Simulation summary

PBE predicts that wurtzite SiGe has a shear modulus (Hill average) of 55.04 GPa, a Young's modulus (Hill average) of 132.6 GPa and an energy relative to the Imm2 structure of 19.45 meV/atom.

PBEsol gives rhombohedral ZrTaSi2 in R-3m, no. 166 ((0001) in-plane biaxial strain of +2%) (remark: without LO-TO splitting) a top optical phonon of 371 cm-1.

LDA gives tetragonal AlCo2Ti in P4/mmm, no. 123 a density of states within about 0.2 eV of the Fermi level of 0.820 states/eV per atom, a mean Fermi velocity of 2.603 10⁵ m/s and a largest spin moment on one atom of 0.032 μB. In the lab, AlCo2Ti (Fm-3m) shows an ordered moment of 0.35 μB (for Co).

PBEsol predicts that orthorhombic Ni5Pd4Fe2Mn in Pmm2, no. 25 ((100) in-plane biaxial strain of +2.4%) has a longest distance from Mn to its first shell of neighbours of 2.830 Å and a strain normal to the (100) plane of -2.826 %.

r²SCAN+rVV10 gives Ga2AlBN2As2 in P3m1 (remark: doubtful: it includes the strain energy of another functional's geometry) an energy of formation of -0.32 eV/atom.

PBE predicts that face-centered cubic copper has a density of states within about 0.2 eV of the Fermi level of 0.304 states/eV per atom, a mean Fermi velocity of 10.91 10⁵ m/s, a shear modulus (Hill average) of 50.25 GPa, a Young's modulus (Hill average) of 134.5 GPa, an elastic constant C11 of 173.0 GPa and an elastic constant C12 of 120.8 GPa. Experiment gives Cu (Fm-3m) a shear modulus of 46.4 GPa (fcc), a Young's modulus of 125 GPa (annealed), a C11 of 168.4 GPa (single crystal, 300 K, adiabatic) and a C12 of 122 GPa (cubic, single crystal, 298 K, adiabatic).

LDA predicts that MnFe2Ni in P4/mmm (+2% uniaxial strain along [001], other dimensions held) (remark: doubtful) has a calculated band gap of 0.00 eV.

PBEsol gives orthorhombic CdPbTe2 in Pmn2_1, no. 31 a shear modulus (Hill average) of 10.85 GPa and a Young's modulus (Hill average) of 26.20 GPa.

RPBE predicts that cubic GaMg3P in Pm-3m, no. 221 has a bulk modulus of 40 GPa.

PBEsol gives tetragonal Mo2TaNb in P4/mmm, no. 123 a density of 11.86 g/cm³, a mean distance to the nearest neighbour of 2.766 Å, a lattice constant a of 3.196 Å, a lattice constant c of 6.385 Å and a mean distance from the Nb site to its 8 nearest neighbours of 2.764 Å.

PBEsol predicts that monoclinic ZnMgSe2 in Cm, no. 8 ((100) in-plane biaxial strain of +0.8%) has a mean electron mass of 0.14 m_e.

PBEsol gives tetragonal SnGeO4 in I4_1md, no. 109 ((001) in-plane biaxial strain of +1.5%) (remark: without LO-TO splitting) a top optical phonon of 770 cm-1.

WC predicts that tetragonal PtCoSi2 in P4mm, no. 99 (remark: doubtful) has a density of states within about 0.2 eV of the Fermi level of 0.494 states/eV per atom.

HSE06@PBE predicts that rutile stannic oxide ((001) in-plane biaxial strain of -1%) has a calculated band gap of 2.83 eV. When SnO2 (P42/mnm) is measured, the band gap is 3.5 eV (n-type electrode).

WC gives rhombohedral Zn3Mg2S3Se2 in R3m, no. 160 an energy of formation of -0.94 eV/atom.

HSE06 predicts that an atomically thin sheet of ScAsSe2Te has a calculated smallest direct gap of 1.710 eV.

revPBE predicts that tetragonal manganese disilicide in I4/mmm, no. 139 has a net moment of 0.31 μB/atom.

r2SCAN predicts that trigonal SnIn2Ag9 in P-3m1, no. 164 has an energy of formation of -0.01 eV/atom.

GFN1-xTB (tight binding) gives tetragonal TiZrSe4 in I-4m2, no. 119 (uniaxially strained by +1.5% along [100]) a calculated band gap of 0.00 eV.

revPBE gives monoclinic HgCd2BeSe4 in Pm, no. 6 a mean electron mass of 0.08 m_e.

PBEsol predicts that SnVGe2 in P-4m2 (on the lattice of SnSiGe2) has a mean distance to the nearest neighbour of 2.469 Å and a mean distance from the V site to its 4 nearest neighbours of 2.410 Å.

PBE predicts that orthorhombic Al2YN3 in Cmc2_1, no. 36 (uniaxially strained by -1% along [010]) has a calculated smallest direct gap of 2.490 eV.

PBEsol gives trigonal Ir3Ru4Re in P3m1, no. 156 ((11-20) in-plane biaxial strain of -2%) a density of states within about 0.2 eV of the Fermi level of 0.726 states/eV per atom, an energy relative to the unstrained cell of 27.33 meV/atom and a mean in-plane stress, positive in tension of -16.12 GPa.

LDA predicts that tetragonal PdCoMn2 in P4/mmm, no. 123 (under uniaxial strain of +2% in the [001] direction, other dimensions fixed) has a net moment of 2.23 μB/atom.